DFT results

| formula | symmetry | theory | volume [Å³ per atom] | experimental value |
|---|---|---|---|---|
| TlCoTaS3 | No. 11 | r2SCAN | 20.6 | - |
| Sr2Al3O6F | No. 2 | r2SCAN | 13.7 | - |
| AgMn2GeTe4 | I-42m | r2SCAN+rVV10 | 31.2 | - |
| TiTa5Mn6 | Cmmm | r2SCAN | 13.9 | - |
| ScRhCu2 | I4/mmm | r2SCAN | 13.9 | - |
| LaMg9Ga3 | C2/m | r2SCAN | 21.6 | - |
| C16H28N2NiO10S4 | No. 2 | r2SCAN+rVV10 | 9.3 | - |
| CaGeO2(OH)2 | No. 9 | r2SCAN | 10.5 | - |
| Rb2Y2HfSe6 | No. 12 | r2SCAN+rVV10 | 31.1 | - |
| Cs4H2BrF | No. 74 | r2SCAN+rVV10 | 34.1 | - |
| Mg2Ag3Al | No. 63 | r2SCAN | 17.6 | - |
| Ni5CoSe12 | No. 12 | r2SCAN+rVV10 | 18.6 | - |
| Zr4PTe4 | C2/m | r2SCAN+rVV10 | 25.4 | - |
| Ti6AlBi | Amm2 | r2SCAN | 17.8 | - |
| Ca5Ag2Sn | No. 140 | r2SCAN | 30.1 | - |
| SrPd3P | No. 129 | r2SCAN | 18.6 | - |
| Ca3NiSi2 | Pnma | r2SCAN | 23.7 | - |
| La10Re2Br15 | P-1 | r2SCAN+rVV10 | 35.5 | - |
| NbS2BrCl | No. 2 | r2SCAN+rVV10 | 23.1 | - |
| Na2Er2O(BO3)2 | P21/c | r2SCAN | 11.2 | - |
| Pd8Si2Se | No. 12 | r2SCAN | 15.0 | - |
| CeTl2Sn | No. 123 | r2SCAN | 27.6 | - |
| EuTa6O16 | No. 38 | r2SCAN | 12.8 | - |
| Y4BiTe2Se | No. 10 | r2SCAN+rVV10 | 28.2 | - |
| Y2Ni4IrGa3 | P-4m2 | r2SCAN | 15.8 | - |
| CsKSnO3 | Cmcm | r2SCAN | 19.8 | - |
| GaTeSe2 | No. 1 | r2SCAN+rVV10 | 29.8 | - |
| AgPtRhO4 | No. 74 | r2SCAN | 12.5 | - |
| LuTl3 | No. 221 | r2SCAN | 25.8 | volume 25.18 Å³/atom (diffraction) |
| Cs4RuO4 | No. 12 | r2SCAN+rVV10 | 23.8 | - |
| Pu2Te4O11Cl2 | No. 2 | r2SCAN | 18.6 | volume 18.07 Å³/atom (100 K, diffraction) |
| CsV3F9 | No. 191 | r2SCAN+U | 14.9 | - |